DFT results

Co₂MoNiSi₅ (Cm, #8), +1% [001] uniaxial strain, lateral dimensions fixed; MACE-MPA-0 (machine-learned potential); E(ε) − E(0): 1.082 meV per atom; uniaxial normal stress (compression negative): 2.528 GPa
Co₄PbSc₅ (P4/mmm, #123); mBEEF; net magnetization: 0.13 μB per atom
AgPt₂ (I4/mmm, #139); EAM (force field); G_VRH: 51.06 GPa; modulus of elasticity (Hill average): 140.0 GPa; elastic constant C11: 323.8 GPa; elastic constant C12: 146.6 GPa; elastic constant C13: 155.7 GPa; elastic constant C33: 173.0 GPa
silver cyanide (R3m, #160), (11-20) biaxial strain, ε = +1%; GW (G0W0@PBEsol); theoretical band-gap energy: 5.67 eV
Ta3TiC2Pb2 (P3m1), on the lattice of Ta3TiC2Ge2; rev-vdW-DF2; electronic density of states near the Fermi level (within about 0.2 eV): 0.368 states/eV per atom
AgAu₃Ba₂Mg₂Zn₂ (C2, #5); MACE-MPA-0 (machine-learned potential); ΔHf: -0.44 eV atom⁻¹
AlCo₅Cu (I4mm, #107); GGA-PBEsol; electronic density of states near the Fermi level (within about 0.2 eV): 1.095 states/eV per atom; spin polarisation near the Fermi level: -61.25 %; largest local magnetic moment (spin contribution): 1.685 μ_B
Al₃Cu₂ (I4/mmm, #139); r²SCAN; theoretical density: 5.023 g/cc; mean nearest-neighbour (NN) spacing: 2.605 Å; cell parameter a: 2.750 Å; cell parameter along the c axis: 18.18 Å; mean distance d_avg of the 14 nearest atoms from the Cu site: 2.799 Å
Co2PtAl4 (R3m), R3m order with 50% unlike pairs; BEEF-vdW (remark: doubtful: it includes the strain energy of another functional's geometry); total energy with respect to the R-3m configuration with 100% unlike-atom pairs: -49.63 meV per atom
MgO₇Si₂Sn (C2, #5), constrained to the MgTiSi₂O₇ lattice; mBJ; theoretical minimum direct band gap: 6.050 eV
tetragonal perovskite barium titanate, uniaxial strain ε = +1.2% along [110]; GGA-PBEsol (remark: without LO-TO splitting); highest optical phonon frequency at Γ: 506 1/cm; vs expt.: unstrained BaTiO3 (P4mm): highest zone-centre phonon = 515 cm⁻¹ (single crystal, Raman)
Nb₂S₂Se₄Ti (P3m1, #156); HSE06+D3(BJ); theoretical band-gap energy: 0.00 eV
AlGa₇Se₅Te₃ (P3m1, #156); rev-vdW-DF2; mean atomic volume: 27.1 Å³ per atom
C₁₈H₁₂ClN₃O₃ (P-1, #2); SevenNet-0+D3(BJ) (machine-learned potential) (remark: without LO-TO splitting); highest optical phonon frequency at Γ: 3371 1/cm
AlGa₅P₂Sb₄ (C2, #5), (001) biaxial strain, ε = -0.8%; HSE; theoretical minimum direct band gap: 1.297 eV
Pt₃S₄Se₆Sn₂ (P3m1, #156); r2SCAN+D3(BJ); electronic density of states near the Fermi level (within about 0.4 eV): 0.153 states/eV per atom
CCu₃S₄ (I-42m, #121), uniaxial strain ε = -1% along [001]; GGA-PBEsol (remark: doubtful: the average over energy may be far from the value at the Fermi level itself, and can even change the other way); electronic density of states near the Fermi level (within about 0.2 eV): 0.615 states/eV per atom
Cr₄HfIn₃ (P4/mmm, #123); GGA-PBEsol; mean atomic volume: 16.7 Å³ per atom
Co₄Cu₃Ni (R-3m, #166), (10-10) biaxial strain, ε = +0.5%; EAM (force field); mean atomic volume: 11.4 Å³ per atom
I₂Sr₂Te (P-3m1, #164); r2SCAN+D3(BJ); mean atomic volume: 42.2 Å³ per atom
titanium monoantimonide (P2₁3, #198), constrained to the ZrSb lattice; HSE; theoretical band-gap energy: 0.00 eV
Bi₃O₇Pb (C222₁, #20); GGA-PBEsol; ΔHf: -1.12 eV atom⁻¹
Ag₃KO₆Rb₂ (C2/m, #12), C2/m ordering, 67% unlike pairs; HSE; total-energy difference E − E(ordered P2/m): 0.154 meV per atom
Zr3WSe8 (R-3m); r2SCAN+rVV10; ΔHf: -1.19 eV atom⁻¹
Pb7Se3Te4 (R-3m), -0.8% uniaxial strain along [0001]; PET-OMAD-S (machine-learned potential); mean atomic volume: 31.2 Å³ per atom
AgMg₆Ni₂ (P-3m1, #164); HSE12s; electronic density of states near the Fermi level (within about 0.2 eV): 0.355 states/eV per atom
face-centered cubic argon; HLE16; onset of the high-absorption region (α ≥ 10/μm): 11.94 eV; 589 nm reflectivity: 1.357 %; RI at 589 nm: 1.264; extinction coefficient at 589 nm: 0.000; RI at 193 nm: 1.298; extinction coefficient at 193 nm: 0.000; vs expt.: refractive index = 1.29 (solid, 20 K)
Pt4NiCu5 (P4/mmm), +1% biaxial strain in the (001) plane; TM (remark: doubtful); electronic density of states near the Fermi level (within about 0.2 eV): 1.001 states/eV per atom; spin polarisation near the Fermi level: -23.89 %; largest local magnetic moment (spin contribution): 0.332 μ_B
BaSrCl4 (P4/mmm); r2SCANh; theoretical band-gap energy: 6.41 eV
GeLaNbO₆ (P-31c, #163); HSE; theoretical density: 5.617 g/cc; mean nearest-neighbour (NN) spacing: 1.968 Å; cell parameter a: 5.138 Å; cell parameter along the c axis: 10.35 Å; mean distance d_avg of the 6 nearest atoms from the Ge site: 1.896 Å
TaMo6Cr (Cmmm); GGA-PBEsol; electronic density of states near the Fermi level (within about 0.2 eV): 0.608 states/eV per atom; G_VRH: 119.6 GPa; modulus of elasticity (Hill average): 312.3 GPa; VRH Poisson's ratio: 0.306; longitudinal acoustic velocity (polycrystalline average): 6.207 km/s; polycrystalline shear wave velocity: 3.283 km/s
S₄Se₂Sn₂Ta (C2/m, #12); vdW-DF; electronic density of states near the Fermi level (within about 0.2 eV): 0.275 states/eV per atom